PbSnO3 in R3c / PBE / calculated minimum vertical gap between the valence and conduction bands 1.95 eV; vs observed: PbSnO3 (Fd-3m): band gap 2.8 eV (powder, UV-vis diffuse reflectance)
PdNb2S6 in C2/m / r2SCAN+rVV10 / mean atomic volume 19.4 A^3/atom
K3BaMgSi in P4/nmm / r2SCAN / mean absorption cross section per unit volume of a small sphere in water at wavelengths from 700 to 1350 nm 25.9 μm² per μm³ / mean absorption cross section per unit volume of a small sphere in water at wavelengths from 400 to 700 nm 32.7 μm² per μm³
LiCa2Pd2 in Immm, compare: mixture / LDA against the same mixture / LDA energy relative to the mixture of competing phases -24 meV/atom